First-principles data

ZnIn$_2$Se$_4$ (zinc indium selenide) [P$\bar{4}$2m] / PET-OMAD-S (machine-learned potential) / heat of formation: -0.56 eV atom⁻¹
GaCuNi$_2$ [P4/mmm], +2.25% [110]/[001] shear strain / PBEsol / lowest zone-center optical phonon frequency (negative if imaginary): 159.8 cm-1
TiSe (titanium monoselenide) [P4/mmm] / PBEsol / bulk modulus K: 132 GPa
Sr$_3$BaI$_4$Br$_4$ [Pm] / r²SCAN / static ε$_r$: 10.9
In$_3$Sc$_2$YS$_6$ [C2/m] / PBEsol / atomic volume: 22.5 Å³ per atom
ZrIr2Li [P4/mmm] / MACE-MPA-0 (machine-learned potential) / bulk modulus K: 169 GPa
AlPtTa [I4mm] / PBEsol (remark: without LO-TO splitting) / top zone-centre optical mode: 353 cm-1
BaLi$_4$As$_2$ [R$\bar{3}$m] / PBEsol / heat of formation: -0.86 eV atom⁻¹
GaLaSe$_2$ [P2$_1$/m] / PET-OMAD-S (machine-learned potential) / heat of formation: -1.33 eV atom⁻¹
C54 TiGe2 [Fddd] / r²SCAN / lowest zone-center optical phonon frequency (negative if imaginary): 96.72 cm-1
NiPbF6 [R-3] / r2SCAN0 / atomic volume: 13.4 Å³ per atom; vs expt.: volume = 13.71 Å³/atom (diffraction)
Cu$_2$LaMg [Fm$\bar{3}$m], +1.2% equibiaxial strain in (111) / PBEsol / atomic volume: 19.8 Å³ per atom
Cu2ZnSnS4 [P-42m], -2.4% biaxial strain in the (001) plane / HSE06 / calculated minimum direct band gap: 1.224 eV / E$_{strained}$ − E$_{unstrained}$: 6.735 meV atom⁻¹ / average in-plane stress (σ$_{xx}$ + σ$_{yy}$)/2 (tensile > 0): -2.263 GPa
In4SnO8 [C2/m], -1.6% uniaxial strain along [001] / DD-RSH-CAM / calculated minimum direct band gap: 4.141 eV
In2GaPAs2 [P3m1] / HSE06 / calculated band gap E$_g$: 0.62 eV
InK$_2$Cl$_5$ [C2] / PBEsol / lowest zone-center optical phonon frequency (negative if imaginary): 47.94 cm-1 / direction-averaged optical dielectric constant: 2.434 / mean long-wavelength refractive index: 1.560
TaZrSi [I4/mmm] / HSE12 / lowest zone-center optical phonon frequency (negative if imaginary): 141.3 cm-1
SnAu$_2$BaS$_2$Se$_2$ [C2] / HSE06 / calculated minimum direct band gap: 2.058 eV
VTiHfN$_3$ [P3m1], under biaxial strain of +1.6% in the (0001) plane, other dimensions fixed / PBEsol+DMFT / largest screened d-shell local moment in the paramagnetic phase: 1.846 Bohr magnetons / largest unscreened (instantaneous) d-shell local moment: 2.383 Bohr magnetons
Mo$_2$TiSb [P4$_2$/mmc] / SevenNet-0 (machine-learned potential) / heat of formation: -0.28 eV atom⁻¹
BeO (beryllia) [P4$_2$/mnm], under biaxial strain of +2.4% in the (100) plane, other dimensions fixed / HSE06 / calculated minimum direct band gap: 8.604 eV; vs expt.: unstrained BeO (P63mc): band gap = 10.5 eV
Al$_2$CdZnI$_8$ [P1] / r2SCAN+D3(BJ) / calculated minimum direct band gap: 2.980 eV
ZnAu$_3$Ag$_2$ [P4/mmm], keeping the Ag$_2$Pd$_3$Zn lattice / PBEsol / DOS near E$_F$ (about ±0.2 eV): 0.276 states/eV per atom
Zn$_4$CdSe$_4$Te [R3m] / M08-HX / calculated band gap E$_g$: 3.19 eV
Hf6N2O [P-31m], at 5 GPa / AM05 / atomic volume: 14.5 Å³ per atom
HfTi2Ru3Al6 [Imm2] / PBEsol / heat of formation: -0.53 eV atom⁻¹
Al$_2$Ga$_2$B$_3$P$_7$ [Imm2] / SevenNet-0 (machine-learned potential) (remark: without LO-TO splitting) / top zone-centre optical mode: 575 cm-1
In4SiO8 [C2/m] / MACE-MPA-0 (machine-learned potential) (remark: without LO-TO splitting) / top zone-centre optical mode: 847 cm-1
wurtzite magnesium selenide / MACE-MPA-0+D3(BJ) (machine-learned potential) / heat of formation: -1.26 eV atom⁻¹; vs expt.: MgSe (Fm-3m): formation enthalpy = -293 kJ/mol (powder, tabulated experimental enthalpy)
CrRu2Pb [R-3m], on the lattice of CrRu2Sn / optB86b-vdW / DOS near E$_F$ (about ±0.4 eV): 0.499 states/eV per atom / largest single-site spin moment (m$_{max}$): 2.344 Bohr magnetons
V$_2$ZrN [P4/nmm], keeping the ZrTa$_2$N lattice / LDA+SOC / DOS near E$_F$ (about ±0.2 eV): 1.019 states/eV per atom
Ba$_2$Zn$_2$SiAl [P$\bar{6}$m2] / PET-MAD-S 1.6 (machine-learned potential) / lowest zone-center optical phonon frequency (negative if imaginary): 64.31 cm-1